r2SCAN run on CsPbClBr2 (P4/mmm), -1.5% uniaxial strain along [100] finished: computed lowest direct band-gap energy E_dir = 1.978 eV; vs experiment: unstrained CsPbClBr2 (alloy, Pnma): band gap = 2.59 eV
PBE0@PBE run on AlB3N4 (Imm2) finished: computed lowest direct band-gap energy E_dir = 4.957 eV
PBE run on cubic ordered Ba0.5Sr0.5Hf0.5Ti0.5O3 (No. 216) finished: computed lowest direct band-gap energy E_dir = 2.503 eV
HSE06 run on tetragonal K2Na2OI2 (No. 139) finished: computed lowest direct band-gap energy E_dir = 2.681 eV
r2SCAN run on tetragonal ordered Sc0.75In0.125Al0.125N (No. 111) finished: computed lowest direct band-gap energy E_dir = 2.673 eV
GLLB-SC run on monoclinic ordered Hf0.5Zr0.5GeO4 (No. 3), (100) biaxial strain, ε = +1% finished: computed lowest direct band-gap energy E_dir = 6.288 eV
PBEsol run on TaNbSe5 (P1) (remark: doubtful: the gap is so narrow that the bands may be crossed or inverted) finished: computed lowest direct band-gap energy E_dir = 0.222 eV
AM05 run on CuPt-ordered InP0.5As0.5 (No. 160), uniaxial [0001] strain of -0.5% (remark: doubtful: the gap is so narrow that the bands may be crossed or inverted) finished: computed lowest direct band-gap energy E_dir = 0.054 eV
HSE06@PBE run on Y2InGaO6 (P-6m2) finished: computed lowest direct band-gap energy E_dir = 4.201 eV
GW (G₀W₀@PBE) run on rhombohedral LiAsF6 (No. 148) finished: computed lowest direct band-gap energy E_dir = 9.970 eV
LDA run on β-Cu2HgI4 (I-42m), +2.4% uniaxial strain along [110], other dimensions held finished: computed lowest direct band-gap energy E_dir = 0.279 eV; vs experiment: Cu2HgI4 (I-42m): band gap = 1.96 eV (film, optical measurement)
PW91 run on monoclinic BaTiO3 (No. 6) finished: computed lowest direct band-gap energy E_dir = 2.264 eV; vs experiment: BaTiO3 (tetragonal, P4mm): smallest direct gap = 3.13 eV (single crystal, 298 K, from k^2 extrapolation, optical absorption edge)